DFT results

aluminum arsenide, -3% uniaxial strain along [111]; PBEsol; volume: 23 Å³/atom; vs experiment: unstrained AlAs (F-43m): volume 22.67 Å³/atom (diffraction)